crystal	symmetry	system	observed	theory	remark	result
InSb3S2Te4	Pm, no. 6	-	-	HSE06+D3	doubtful: the cells may differ in a second way, such as a distortion that only some of them made, so their differences needn't come from the stated change	length of lattice vector a 7.198 Å; unit-cell edge length b 4.121 Å; c-axis lattice parameter 10.44 Å; calculated density 5.793 g cm⁻³; mean nearest-neighbour distance 2.735 Å; ∠(a, c) of the conventional cell 102.4 °
Ca2IrPd3Sn4	P-4m2, no. 115	Sr atom occupying a Ca lattice site, 1 in every 8 substituted	-	DFT-r2SCAN	-	length of lattice vector a 4.419 Å; c-axis lattice parameter 11.28 Å; mean distance between the dopant and its 16 nearest neighbours 3.502 Å; volumetric strain based on volume per atom 0.703 %
Au5Ag	Amm2, no. 38	-	-	DFT-r2SCAN	-	length of lattice vector a 4.835 Å; unit-cell edge length b 2.879 Å; c-axis lattice parameter 15.10 Å
1T-TaS2	P-3m1	Zr substituting for Ta, 11.1% Zr	-	r²SCAN+D3(BJ)	-	length of lattice vector a 3.392 Å; c-axis lattice parameter 5.912 Å; mean distance between the dopant and its 6 nearest neighbours 2.533 Å; volumetric strain based on volume per atom 1.644 %
ScPdAuCu	I-4m2, no. 119	Ag atom occupying a Pd lattice site, 1 in every 8 substituted	-	DFT-r2SCAN	-	length of lattice vector a 3.969 Å; c-axis lattice parameter 8.041 Å; mean distance between the dopant and its 12 nearest neighbours 2.840 Å; volumetric strain based on volume per atom 0.628 %
calcium iridate	P6322, no. 182	Sb atom occupying an Ir lattice site, 1 in every 6 substituted	-	DFT-r2SCAN	-	length of lattice vector a 5.451 Å; c-axis lattice parameter 5.322 Å; mean distance between the dopant and its 6 nearest neighbours 2.002 Å; volumetric strain based on volume per atom 1.438 %
PtZnIn	F-43m, no. 216	-	-	DFT-r2SCAN	-	length of lattice vector a 6.173 Å; calculated density 10.60 g cm⁻³; mean nearest-neighbour distance 2.673 Å; shortest interatomic distance d_min 2.673 Å
Ga2PAs	P1, no. 1	Ge atom occupying a Ga lattice site (site 3 of 4), biaxial ε_∥ = +2% in (010) ({110} in cubic indices), 1/16 substitution	-	DFT-PBEsol	-	length of lattice vector a 3.898 Å; unit-cell edge length b 6.906 Å; c-axis lattice parameter 6.930 Å; mean distance between the dopant and its 4 nearest neighbours 2.466 Å; volumetric strain based on volume per atom 0.411 %
barium metasilicate	P212121, no. 19	S atom occupying an O lattice site (site 2 of 3), 1 in every 24 substituted	-	DFT-HSE06	-	length of lattice vector a 4.633 Å; unit-cell edge length b 5.746 Å; c-axis lattice parameter 12.66 Å; average nearest-neighbor distance at the doped site 2.067 Å; volumetric strain based on volume per atom 4.169 %
CdI2-type nickel(IV) oxide	-	P atom occupying an O lattice site, 1 in every 18 substituted	-	r²SCAN+D3(BJ)	-	length of lattice vector a 2.809 Å; mean distance between the dopant and its 3 nearest neighbours 1.607 Å
MgScZnIn	F-43m	Ag substituting for Mg, 1 in 8	-	DFT-r2SCAN	-	length of lattice vector a 6.815 Å; mean distance between the dopant and its 8 nearest neighbours 2.908 Å; volumetric strain based on volume per atom -0.604 %
CsRbTlBi	Imm2, no. 44	-	-	DFT-r2SCAN	-	length of lattice vector a 4.804 Å; unit-cell edge length b 6.359 Å; c-axis lattice parameter 11.89 Å; calculated density 5.776 g cm⁻³; mean nearest-neighbour distance 3.483 Å; shortest interatomic distance d_min 3.080 Å
Ti4AlN3	P63/mmc, no. 194	C atom occupying a N lattice site (site 1 of 2), doped with 16.7% carbon	-	DFT-r2SCAN	-	length of lattice vector a 2.992 Å; c-axis lattice parameter 23.41 Å; mean distance between the dopant and its 6 nearest neighbours 2.127 Å; volumetric strain based on volume per atom 0.836 %
ZnWO4	P2/c	Ag substituting for Zn, 1 in 4	-	DFT-r2SCAN	-	length of lattice vector a 4.735 Å; unit-cell edge length b 5.850 Å; c-axis lattice parameter 4.924 Å; mean distance between the dopant and its 6 nearest neighbours 2.222 Å; volumetric strain based on volume per atom 3.692 %
SrCu3	R-3m, no. 166	Ag atom occupying a Cu lattice site (site 1 of 2), doped with 8.33% silver	-	DFT-r2SCAN	-	length of lattice vector a 4.230 Å; c-axis lattice parameter 15.73 Å; mean distance between the dopant and its 6 nearest neighbours 2.550 Å; volumetric strain based on volume per atom 2.498 %
K2CdPbO4	P2/m, no. 10	-	-	DFT-r2SCAN	-	length of lattice vector a 5.890 Å; unit-cell edge length b 3.425 Å; c-axis lattice parameter 6.406 Å
HfSn3S7Se	Cm, no. 8	As atom occupying a S lattice site (site 5 of 7), 1 in every 14 substituted	-	r²SCAN+D3(BJ)	-	length of lattice vector a 24.45 Å; unit-cell edge length b 3.678 Å; c-axis lattice parameter 6.474 Å; mean distance between the dopant and its 3 nearest neighbours 2.737 Å; volumetric strain based on volume per atom -0.086 %
MgBe2P2	P-3m1, no. 164	-	a = 3.65, c = 6.222 Å (Guinier X-ray powder diffraction)	DFT-HSE06	-	length of lattice vector a 3.634 Å; c-axis lattice parameter 6.198 Å; calculated density 2.443 g cm⁻³; mean nearest-neighbour distance 2.293 Å; shortest interatomic distance d_min 2.198 Å
Be5Zn5S8Te2	Cm, no. 8	Au atom occupying a Zn lattice site (site 3 of 5), 1 in every 10 substituted	-	DFT-r2SCAN	-	length of lattice vector a 27.29 Å; unit-cell edge length b 3.639 Å; c-axis lattice parameter 7.544 Å; mean distance between the dopant and its 4 nearest neighbours 2.451 Å; volumetric strain based on volume per atom 0.329 %
Ag2AsOF5	Imm2, no. 44	N atom occupying an O lattice site, 1 in every 4 substituted	-	DFT-HSE06	-	length of lattice vector a 6.337 Å; unit-cell edge length b 7.819 Å; c-axis lattice parameter 6.606 Å; average nearest-neighbor distance at the doped site 1.816 Å; volumetric strain based on volume per atom 0.747 %
Ge2O3	R-3, no. 148	-	-	r²SCAN+rVV10	-	length of lattice vector a 4.844 Å; c-axis lattice parameter 19.46 Å; calculated density 4.869 g cm⁻³; mean nearest-neighbour distance 1.904 Å; mean spacing of neighbouring layers 6.487 Å
Pd3S	Cmcm, no. 63	Sb atom occupying a Pd lattice site (10-fold site), doped with 2.08% antimony	-	DFT-r2SCAN	-	length of lattice vector a 7.359 Å; unit-cell edge length b 5.371 Å; c-axis lattice parameter 6.452 Å; mean distance between the dopant and its 2 nearest neighbours 2.729 Å; volumetric strain based on volume per atom 0.992 %
potassium hexafluoropalladate(IV)	P-3m1, no. 164	Ni atom occupying a Pd lattice site, 1 in every 6 substituted	-	DFT-r2SCAN	-	length of lattice vector a 5.680 Å; c-axis lattice parameter 4.620 Å; mean distance between the dopant and its 6 nearest neighbours 1.782 Å; volumetric strain based on volume per atom -0.907 %
RbNbS3	Cm, no. 8	-	-	DFT-PBEsol	-	length of lattice vector a 9.697 Å; unit-cell edge length b 13.64 Å; c-axis lattice parameter 6.109 Å
La3YPt8	Cm, no. 8	Ag atom occupying a Pt lattice site (site 1 of 4), 1 in every 24 substituted	-	DFT-r2SCAN	-	length of lattice vector a 9.558 Å; unit-cell edge length b 5.517 Å; c-axis lattice parameter 9.521 Å; mean distance between the dopant and its 6 nearest neighbours 2.741 Å; volumetric strain based on volume per atom 0.469 %
BaPbZr2O6	Cm	-	-	DFT-r2SCAN	-	length of lattice vector a 5.979 Å; unit-cell edge length b 5.912 Å; c-axis lattice parameter 8.366 Å
IrCo2Al4	R-3m	-	-	DFT-r2SCAN	-	length of lattice vector a 4.083 Å; c-axis lattice parameter 19.44 Å; calculated density 7.420 g cm⁻³; mean nearest-neighbour distance 2.423 Å; shortest interatomic distance d_min 2.394 Å
Li8TeS3	Pm-3m	Br substituting for Te, 1 in 4	-	DFT-r2SCAN	-	length of lattice vector a 5.872 Å; mean distance between the dopant and its 8 nearest neighbours 2.727 Å; volumetric strain based on volume per atom -1.290 %
Na2ZnGe2S6	Cc, no. 9	Li atom occupying a Na lattice site (6-fold site), 1 in every 8 substituted	-	DFT-r2SCAN	-	length of lattice vector a 7.290 Å; unit-cell edge length b 12.36 Å; c-axis lattice parameter 11.57 Å; mean distance between the dopant and its 6 nearest neighbours 2.933 Å; volumetric strain based on volume per atom -0.370 %
hexagonal-diamond germanium	-	substitutional Cu impurity, 1 in every 48 substituted	-	DFT-r2SCAN	-	length of lattice vector a 3.978 Å; c-axis lattice parameter 6.617 Å; mean distance between the dopant and its 4 nearest neighbours 2.335 Å; volumetric strain based on volume per atom -0.484 %
Cs2TlVF6	-	(110) film, ≈13-Å-thick layer	-	DFT-PBEsol	-	length of lattice vector a 6.482 Å; unit-cell edge length b 9.167 Å; mean nearest-neighbour distance 2.208 Å; geometric thickness (center to center of the outermost atoms) 11.72 Å
Rb2BaO2	C2/m	N substituting for O, 1 in 14	-	DFT-PBEsol	-	length of lattice vector a 6.866 Å; unit-cell edge length b 3.983 Å; c-axis lattice parameter 11.46 Å; mean distance between the dopant and its 6 nearest neighbours 2.844 Å; volumetric strain based on volume per atom 11.31 %